Simulation summary

Calculations on cuprous oxide (Pn-3m, #224) (under biaxial strain of +2.4% in the (001) plane) with PBEsol yield a volume per atom of 12.6 A^3/atom. Experiment gives unstrained Cu2O (Pn-3m) a volume of 12.96 Å³/atom (diffraction).